Within DD-r²SCANH with spin-orbit coupling, NaSrP in P-62m is found to have a calculated band gap of 2.47 eV.
LiZnAs in P63mc (gap: HSE06, wavelength: 1550, thickness: 500) was studied in r²SCAN with independent particles and HSE06's gap, at long wavelengths, where its long-wave refractive index by independent particles equals 3.31 and its long-wave birefringence by independent particles equals 0.120.
LuGaF6 in Fm-3m was studied in r2SCAN, where its net moment equals 0.00 μB/atom.
β-SbO2 in C2/c was studied in HSE06, where its calculated band gap equals 3.59 eV. In experiments on SbO2 (Pna21), the band gap is 3.26 eV (powder, UV-vis absorption at room temperature).
L21 GdAg2In was studied in r2SCAN, where its net moment equals 0.00 μB/atom.
Within r2SCAN, TlLaO2 in R3m is found to have an energy of formation of -2.44 eV/atom.
Within PBEsol, with the gap widened to HSE06's, BeTe in F-43m (carriers: holes) is found to have an electronic permittivity with the gap widened to HSE06's of 6.7 and a static permittivity with the gap widened to HSE06's of 7.9.
Within r²SCAN+rVV10, Na3NbSe4 in Pmn2_1 is found to have a calculated least direct gap of 2.14 eV.
Within a learned potential, quasi-harmonic to first order, on a structure that the potential relaxed and DFT didn't, CdSe in F-43m is found to have a thermal expansion along c at 300 K by a learned potential of 3.0 10⁻⁶/K. When CdSe (wurtzite, P63mc) is measured, the linear thermal expansion coefficient is 3 10⁻⁶/K (along c, 300 K).
TlBiTe2 in R-3m was studied in r²SCAN+rVV10, where its energy of formation equals -0.34 eV/atom.
TaNbO2Br4 in P1 was studied in r²SCAN+D4, where its energy of formation equals -1.80 eV/atom.
NaTaO3 in R3m was studied in r2SCAN, where its density equals 6.81 g/cm³ and its energy above competing phases equals 15 meV/atom. In the lab, NaTaO3 (Pnma) shows a density of 7.127 g/cm³ (single crystal).